First-principles data

vdW-DF run on HfSnS2Se2 in Cm finished: N(E) within ~0.2 eV of E_F = 0.170 states/eV per atom
PET-OMat-S (machine-learned potential) run on intermetallic Nb9Cu in No. 65 (remark: without LO-TO splitting) finished: top zone-centre optical mode = 220 cm^-1
DFT (r2SCAN) run on intermetallic MgMnCu4Cd2 in No. 123 finished: mean atomic volume = 15.0 Å^3/atom
DFT (PBEsol) run on BaSr3SeTe3 in No. 38, -2% (010) biaxial strain finished: calculated smallest valence-to-conduction band gap at the same k-point = 1.430 eV
DFT (LDA) run on copper molybdenum selenide Cu2MoSe4 in No. 40 (remark: doubtful: it includes the strain energy of another functional's geometry) finished: relative energy vs. I-42m ordering = 136.7 meV atom⁻¹
DFT (PBEsol) run on HfVSi in P-62m finished: N(E) within ~0.2 eV of E_F = 1.030 states/eV per atom, spin polarization ratio near the Fermi energy = 42.30 %, maximum spin magnetic moment on a single atom = 0.376 μ_B
HSE06+D3(BJ) run on zirconium tin selenide ZrSn2Se6 in No. 162 finished: calculated smallest valence-to-conduction band gap at the same k-point = 0.925 eV
r2SCAN+D3(BJ) run on calcium cadmium titanium oxide CaCdTi4O8 in No. 38 finished: calculated bandgap = 0.00 eV
DFT (PBEsol) run on intermetallic CrFeCo4Al2 in No. 166 finished: calculated bandgap = 0.00 eV
HSE06+D3 run on Se2S in P21, at 2 GPa finished: mean atomic volume = 24.9 Å^3/atom
HSE06+D3 run on TeI4 in I41/amd, -2.4% biaxial strain in the (001) plane finished: lattice strain Δd/d_0 of the (001) planes = 1.782 %
DFT (r2SCAN) run on mercury chromite in No. 141, -3% (100) biaxial strain finished: mean atomic volume = 11.3 Å^3/atom; vs measured: unstrained HgCr2O4 (Fd-3m): volume 11.53 Å³/atom (293 K, diffraction)